Simulation summary

formula; space group; system; measured; functional; remark; result
antimony oxybromide (SbOBr); -; isolated sheet; -; DFT (PBEsol); -; EA 4.9 eV
Fe2CoMn; P4/mmm; (1 1 0) surface, 7.8 Å film; -; DFT (PBE); -; "DOS at the Fermi level 1.159 states/eV per atom; spin polarization near E_F 16.75 %; largest single-site spin moment (m_max) 2.819 μB"
D022 VNi3; -; (1 0 0) surface, 5.2 Å film; -; SevenNet-0 (machine-learned potential); -; surface energy 2.3 J/m^2
CuCrO2; C2/m; Mn substituting for Cr, 1 in 8; -; DFT (PBEsol); -; net magnetic moment of the simulation cell (spin only) 1 μB
ordered Ge2Sn0.5Si0.5N4; Pm; -; -; PBE+D3(BJ); doubtful; m_h* (harmonic average over directions) 4.591 m₀
NiAgCu2; I-4m2; -; -; DFT (PBEsol); -; formation energy 0.1 eV per atom
cuprite dicopper oxide; -; (1 1 1) surface, 9.8 Å film; ionisation energy = 5.78 eV ((111) face, 90 K, 6 eV laser photoemission); DFT (LDA); -; E_vac − E_VBM 5.3 eV
Sb4S3Te3; Cm; sheet, 3 layers; -; revPBE+D3; doubtful; E_vac − E_VBM 5.5 eV
MnFePtGa; F-43m; -; -; DFT (PBE); -; "elastic stiffness constant C12 177.0 GPa; elastic stiffness constant C44 110.7 GPa; largest single-site spin moment (m_max) 2.954 μB; Hill-averaged Poisson ratio 0.371"
Ta2WMo2; Fmmm; (0 1 0) surface, 6.9 Å film; -; DFT (PBEsol); -; work function Φ 4.8 eV
Cs2NaAlCl6; Fm-3m; substitutional lithium on the sodium site (Li_{Na}), 1 in 4; -; mBJ; -; "calculated maximum gap around the Fermi energy 5.738 eV; calculated E_gap (HOMO-LUMO) 5.738 eV"
TaPtS3Se; Pm; isolated sheet, 1 layer; -; PBE+D3(BJ); doubtful; work function Φ 4.9 eV